Simulation summary

Ni2In-type SrH2 by r2SCAN => pressure coefficient of the band gap dE_g/dP 25.2 meV/GPa, calculated band gap volume deformation potential -0.97 eV, calculated rate of change of the minimum vertical gap with the natural logarithm of volume 1.19 eV, hydrostatic bulk modulus 38.3 GPa; vs measured: bulk modulus 42.4 GPa (extrapolated to zero pressure from above about 7 GPa, at room temperature, by x-ray diffraction under compression, on a powder)
PbBi4Te7 [P-3m1, trigonal] by r2SCAN+rVV10 => pressure coefficient of the band gap dE_g/dP -111 meV/GPa, calculated band gap volume deformation potential 3.26 eV, calculated rate of change of the minimum vertical gap with the natural logarithm of volume 3.26 eV, hydrostatic bulk modulus 29.3 GPa
InS [P-6m2, hexagonal] by r2SCAN+rVV10 => pressure coefficient of the band gap dE_g/dP -33.4 meV/GPa, calculated band gap volume deformation potential 0.93 eV, calculated rate of change of the minimum vertical gap with the natural logarithm of volume 0.93 eV, hydrostatic bulk modulus 27.8 GPa
Ho2O3 [Ia-3, cubic] by r2SCAN (remark: 4f levels left out) => pressure coefficient of the band gap dE_g/dP 26.4 meV/GPa, calculated band gap volume deformation potential -4.21 eV, calculated rate of change of the minimum vertical gap with the natural logarithm of volume -4.39 eV, hydrostatic bulk modulus 160 GPa; vs measured: bulk modulus 134.68 GPa (Mn2O3 type, polycrystal, 298 K, adiabatic, resonance)
CoMn2O6 [Cmce, orthorhombic] by r2SCAN+U+rVV10 => pressure coefficient of the band gap dE_g/dP -68.7 meV/GPa, calculated band gap volume deformation potential 2.89 eV, calculated rate of change of the minimum vertical gap with the natural logarithm of volume 2.04 eV, volume dependence of the magnetic moment, ∂ln m/∂ln V 0.14, hydrostatic bulk modulus 42.1 GPa
NaV(HPO4)2 [C2/c, monoclinic] by r2SCAN+U => pressure coefficient of the band gap dE_g/dP 4.1 meV/GPa, calculated band gap volume deformation potential -0.20 eV, calculated rate of change of the minimum vertical gap with the natural logarithm of volume -0.26 eV, volume dependence of the magnetic moment, ∂ln m/∂ln V 0.04, hydrostatic bulk modulus 49.6 GPa
Ba2CaBi2 [Ibam, orthorhombic] by r2SCAN+rVV10 => pressure coefficient of the band gap dE_g/dP -66.1 meV/GPa, calculated band gap volume deformation potential 1.78 eV, calculated rate of change of the minimum vertical gap with the natural logarithm of volume 1.78 eV, hydrostatic bulk modulus 26.9 GPa
C10H10CaO8S2 [P-1, triclinic] by r2SCAN+rVV10 => pressure coefficient of the band gap dE_g/dP -72.9 meV/GPa, calculated band gap volume deformation potential 1.76 eV, calculated rate of change of the minimum vertical gap with the natural logarithm of volume 1.76 eV, hydrostatic bulk modulus 24.1 GPa
AgZn2GaO4 [I-42m] by r2SCAN => pressure coefficient of the band gap dE_g/dP 6.6 meV/GPa, calculated band gap volume deformation potential -0.88 eV, calculated rate of change of the minimum vertical gap with the natural logarithm of volume -1.64 eV, hydrostatic bulk modulus 133 GPa
K2CdPt2O6 [C2/m] by r2SCAN => pressure coefficient of the band gap dE_g/dP 28.5 meV/GPa, calculated band gap volume deformation potential -2.33 eV, calculated rate of change of the minimum vertical gap with the natural logarithm of volume -2.26 eV, hydrostatic bulk modulus 81.5 GPa
CuZn2AlS4 [I-42m, tetragonal] by r2SCAN => pressure coefficient of the band gap dE_g/dP 74.5 meV/GPa, calculated band gap volume deformation potential -6.19 eV, calculated rate of change of the minimum vertical gap with the natural logarithm of volume -6.19 eV, hydrostatic bulk modulus 83.1 GPa
HgS [I-43m] by r2SCAN+rVV10 => pressure coefficient of the band gap dE_g/dP 59.3 meV/GPa, calculated band gap volume deformation potential -2.78 eV, calculated rate of change of the minimum vertical gap with the natural logarithm of volume -2.81 eV, hydrostatic bulk modulus 46.9 GPa; vs measured: HgS (P3221): bulk modulus 19.4 GPa (powder, high-pressure X-ray diffraction to 20 GPa)